First-principles data

Formula, Symmetry, Case, lab value, Functional, Remark, Result
MgZn2S3, I-4m2, -, -, PBEsol, -, harmonic mean of the directional hole effective masses 0.453 mₑ
ordered Sn0.5Ge0.5Se2, I-4, -, -, MS2, -, theoretical E_g^dir 1.907 eV
LiBC, P63/mmc, at 6 GPa, "LiBC (hexagonal layered, ordered B-C layers, P63/mmc) at ambient pressure: a = 2.751, c = 7.055 Å (300 K, x-ray powder diffraction)", PBEsol, -, cell parameter a 2.720 Å; c 6.751 Å; D_calc 2.285 g/cm^3; mean nearest-neighbor separation 1.815 Å; shortest Li–neighbor distance in the first coordination shell 2.305 Å; maximum first-shell Li–neighbour separation r_max 2.305 Å
InPd2Sb, P-6m2, -, -, PBEsol, -, resistivity ρ at 300 K 14.5 μΩ-cm
half-Heusler TiCoAs, F-43m, -, -, LDA, doubtful: the result may have an error that comes from the set-up or the analysis, CBM effective mass 0.98 mₑ
NaCl-type BaS, -, -, "a = 6.386 Å (rock salt), density = 4.25 g/cm³", PBEsol, -, cell parameter a 6.349 Å; D_calc 4.396 g/cm^3; mean nearest-neighbor separation 3.175 Å; shortest Ba–neighbor distance in the first coordination shell 3.175 Å; maximum first-shell Ba–neighbour separation r_max 3.175 Å
Ge3C, P-4m2, -, -, PBE, -, lowest Γ-point phonon frequency excluding acoustic modes (imaginary reported as negative) 100.1 cm-1
ordered Cd0.5Zn0.5Se0.5Te0.5, R3m, -, -, LDA, -, ΔE_f -0.42 eV/atom